Simulation summary

Calculations on hexagonal GaNbO2 (P-6m2) with r²SCAN yield a magnetic moment of 0.00 μB/atom. With r²SCAN, we obtain for triclinic K4TlVMo2O12 (P-1) an energy above competing phases of 28 meV/atom. With r2SCAN+rVV10, we obtain for HfI2Cl2 (P2/c) a magnetic moment of 0.00 μB/atom. With r²SCAN, we obtain for monoclinic Hf3GeSi2O12 (C2/c) a bulk modulus of 250 GPa. With r²SCAN, we obtain for orthorhombic La3AuN (Pnma) a volume of 25.7 Å³/atom. With HSE06, as a correction to r2SCAN, we obtain for triclinic LiBa2Mg2Al5N8(01-1) (P-1) an ionisation energy by HSE06 at the most stable face of 2.92 eV and an electron affinity by HSE06 of -0.64 eV. With r2SCAN+rVV10, we obtain for tetragonal Cs2MgI2Cl2 (I4/mmm) a formation energy of -1.97 eV/atom. With HSE06, we obtain for orthorhombic Cu3PSe4 (copper selenophosphate) (Pmn21) a calculated band gap of 1.30 eV. In the lab, it shows a band gap of 1.35 eV (optical band gap). Calculations on monoclinic AgAl2PSeS (C2) with HSE06 yield a volume of 22.1 Å³/atom. With r²SCAN, we obtain for SnV2O7 (P21) a density of 3.39 g/cm³, an energy above competing phases of 13 meV/atom and a cohesive energy of 5.53 eV/atom. Calculations on orthorhombic ScMnB4 (Cmmm) with r²SCAN yield a magnetic moment of 0.00 μB/atom. With r2SCAN+rVV10, we obtain for Rb2MgSe2 (Ibam) a density of 3.53 g/cm³, an energy above competing phases of -34 meV/atom and a cohesive energy of 3.23 eV/atom. Calculations on chalcopyrite CuBS2 with r²SCAN yield a density of 4.09 g/cm³, an energy above competing phases of -16 meV/atom and a cohesive energy of 4.44 eV/atom. With r²SCAN, we obtain for LiRh3O6 (Cm) a density of 6.69 g/cm³, an energy above competing phases of 7 meV/atom, a cohesive energy of 4.64 eV/atom and a states at Fermi level of 0.19 per eV per atom. Calculations on orthorhombic Ag2CuReO4Te (P212121) with r²SCAN yield a density of 5.74 g/cm³, an energy above competing phases of 54 meV/atom and a cohesive energy of 4.33 eV/atom. Calculations on tetragonal TaW8 (I4/mmm) with revTPSS yield a density of 19.25 g/cm³ and a states at Fermi level of 0.36 per eV per atom. With r²SCAN, we obtain for Ta2Nb5B4C4 (Immm) a bulk modulus of 300 GPa. Calculations on monoclinic tungstic oxide (P21/c) with r²SCAN yield a static permittivity that screens a point charge of 44.0. Calculations on tetragonal Sr2Ti2As2OF2 (I4/mmm) with r²SCAN yield a density of 4.93 g/cm³, an energy above competing phases of -31 meV/atom and a cohesive energy of 5.23 eV/atom. Calculations on tetragonal CaBeSi2S6 (P4/nbm) with HSE06 yield a calculated least direct gap of 3.71 eV. With r²SCAN, we obtain for hexagonal Zr3W2Si3C(11-22) (P63/mcm) a work function of 3.87 eV. Calculations on rhombohedral Li2BiTaO6 (R-3) with r2SCAN+rVV10 yield a volume of 11.6 Å³/atom. Calculations on orthorhombic CaGaAlSi (Cmcm) with r²SCAN yield a density of 3.41 g/cm³, an energy above competing phases of 57 meV/atom, a cohesive energy of 3.69 eV/atom and a states at Fermi level of 0.30 per eV per atom. With r²SCAN, we obtain for orthorhombic BaHgSe2(001) (Pca21) a surface energy of 0.34 J/m2.